First-principles data

- AgLaNCl (R3m): LDA (VWN) me* 0.37 m0
- ZnSiN2 (R3m): r²SCAN+D3(BJ) harmonic mean of the directional hole effective masses 0.677 m0
- YVO3 (Imma), uniaxial ε_[010] = +2%, ε⊥ = 0: DFT (PBE) density of states within about 0.2 eV of the Fermi energy 0.530 states/eV per atom, near-EF spin polarization 99.99 %, maximum spin magnetic moment on a single atom 1.783 μ_B; vs observed: YVO3 (Pnma): ordered moment 1.72 μB (for V, at 10 K, by neutron diffraction, on a single crystal)
- CaTiMoO6 (P312), -1% uniaxial strain along [0001]: DFT (r2SCAN) computed minimum direct band gap 3.128 eV
- In2Ga2AlSb5 (C2): DFT (r2SCAN) average volume per atom 31.5 Å³/atom
- TaReSe4 (P2/m): rev-vdW-DF2 mean distance d_avg of the 6 nearest atoms from the Re site 2.553 Å
- LiGaMo2O8 (P-1), -2.4% (010) biaxial strain: DFT (PBEsol) (remark: doubtful) me* 3.56 m0
- WSSe, nanosheet: DFT (PBE) minimum optical phonon frequency ω_min at the Γ point (imaginary modes negative) 187.1 cm⁻¹
- MgZn4S4Se (R3m), +2.4% (0001) biaxial strain: mBJ computed band gap 3.16 eV
- rock salt ZrS (Fm-3m): HSEsol computed band gap 0.00 eV; vs observed: band gap 0 eV (NaCl type, a metal, no gap)
- KNaGa2O4 (P1): WC energy difference ΔE with respect to the C2/m ordered configuration 1.434 meV per atom
- Sr3ReH7 (P63/mmc): DFT (PBEsol) lattice parameter a 5.429 Å, lattice parameter c 12.90 Å, density 4.602 g/cm^3, mean distance to the closest neighbouring atom 2.033 Å, min. H–1NN distance 1.793 Å, distance from H to its farthest first-shell neighbor 2.409 Å